{"compound": "Pb3CdSe4", "space_group": "No. 139", "method": "LAK", "enthalpy of formation [eV/atom]": -0.68}
{"compound": "Ni2AuIn2", "space_group": "No. 156", "method": "r2SCAN+SOC", "volume per atom [Å³ per atom]": 16.8}
{"compound": "La2PdPtGe2N2", "space_group": "P-4m2", "system": "-1.6% uniaxial strain along [110]", "method": "r²SCAN", "a [Å]": 3.986, "c [Å]": 8.821, "ρ [g cm⁻³]": 8.920, "nearest-neighbor distance averaged over all atoms [Å]": 2.154, "minimum first-shell distance around Ge [Å]": 1.888, "maximum first-shell Ge–neighbour separation r_max [Å]": 1.888}
{"compound": "Zr2MgN", "space_group": "No. 63", "method": "HSE", "D(E) averaged from about 0.2 eV below to about 0.2 eV above EF [states/eV per atom]": 0.383}
{"compound": "delafossite YCuO2", "space_group": "R-3m", "method": "OFR2", "computed lowest direct band-gap energy E_dir [eV]": 2.770}
{"compound": "disodium selenate", "space_group": "No. 63", "system": "-1.5% strain applied along the [010] axis", "method": "HSE06@PBE", "computed bandgap energy [eV]": 5.53}
{"compound": "Ge6SnSi3C6", "space_group": "No. 6", "system": "(001) plane strained biaxially by +1%", "method": "PET-OMat-S (machine-learned potential)", "strain energy [meV atom⁻¹]": 2.777, "average in-plane stress (tensile positive) [GPa]": 3.082}
{"compound": "Pt3O8", "space_group": "No. 148", "method": "DFT-LDA", "volume per atom [Å³ per atom]": 10.2}
{"compound": "Ba3Al2In4", "space_group": "C2/m", "system": "at 3 GPa", "method": "HISS", "D(E) averaged from about 0.2 eV below to about 0.2 eV above EF [states/eV per atom]": 0.350}
{"compound": "Hf4ZrSe8Te2", "space_group": "No. 156", "method": "HSE", "D(E) averaged from about 0.4 eV below to about 0.4 eV above EF [states/eV per atom]": 0.115}
{"compound": "Li2SnGeSe4", "space_group": "Cm", "method": "GGA-PBEsol", "mean distance between the Se site and its first-shell neighbors [Å]": 2.542}
{"compound": "Cd4ZnS5", "space_group": "No. 119", "method": "rSCAN", "median optical excitation energy [eV]": 6.262}
{"compound": "Sr2YScAg4Zn4", "space_group": "C2/m", "method": "BLYP", "remark": "doubtful: it includes the strain energy of another functional's geometry", "enthalpy of formation [eV/atom]": -0.38}
{"compound": "CrRuFeGa", "space_group": "F-43m", "method": "r²SCAN", "D(E) averaged from about 0.2 eV below to about 0.2 eV above EF [states/eV per atom]": 0.772, "Fermi velocity averaged over the Fermi surface [10⁵ m/s]": 2.124, "spin polarisation of the electronic states near the Fermi level [%]": -32.31, "maximum spin magnetic moment on a single atom [Bohr magnetons]": 2.384}
{"compound": "Sr3B2O6", "space_group": "No. 167", "method": "r²SCAN", "arithmetic mean of the Voigt and Reuss shear moduli [GPa]": 29.89, "Young's modulus (Voigt–Reuss–Hill average) [GPa]": 80.03, "C11 [GPa]": 198.8, "C12 [GPa]": 105.7, "C13 [GPa]": 42.09}
{"compound": "HfSnS2Se2", "space_group": "No. 164", "method": "PBE0", "computed lowest direct band-gap energy E_dir [eV]": 2.812}
{"compound": "Ta3W3Cr2", "space_group": "No. 71", "method": "r2SCAN+rVV10", "remark": "doubtful: it includes the strain energy of another functional's geometry", "enthalpy of formation [eV/atom]": 0.06}
{"compound": "elemental iron", "space_group": "No. 225", "system": "+1.2% shear deformation between [001] and [110]", "method": "MACE-MPA-0 (machine-learned potential)", "strain energy [meV atom⁻¹]": 0.561, "shear stress σs [GPa]": 1.437}
{"compound": "Na2CdBr4", "space_group": "No. 65", "system": "-0.75% strain applied along the [001] axis", "method": "r²SCAN", "volume per atom [Å³ per atom]": 29.0}
{"compound": "thortveitite (Sc2Si2O7)", "space_group": "C2/m", "system": "at 10 GPa", "method": "r²SCAN", "a [Å]": 6.440, "b-axis lattice constant [Å]": 8.286, "c [Å]": 4.617, "ρ [g cm⁻³]": 3.557, "nearest-neighbor distance averaged over all atoms [Å]": 1.691, "measured": "Sc2Si2O7 (C2/m): a = 6.503, b = 8.498, c = 4.682 Å (structure refinement, on the paper's own axes); Sc2Si2O7 (C2/m) at ambient pressure: density 3.39 g/cm³"}
{"compound": "ScAlCl6", "system": "two-dimensional crystal, isotropic in-plane strain of +0.75%", "method": "DFT-LDA", "strain energy [meV atom⁻¹]": 0.600, "average in-plane stress σ2D (+ tensile, − compressive) [N/m]": 0.322}
{"compound": "Pb2Sn6Se7S", "space_group": "Cm", "method": "MS0", "remark": "doubtful: it includes the strain energy of another functional's geometry", "enthalpy of formation [eV/atom]": -0.38}
{"compound": "Ga5Al3NSb7", "space_group": "No. 25", "method": "HSE", "remark": "doubtful: it includes the strain energy of another functional's geometry", "enthalpy of formation [eV/atom]": -0.14}
{"compound": "Sn5Ge3O8", "space_group": "No. 99", "method": "rev-vdW-DF2", "volume per atom [Å³ per atom]": 16.6}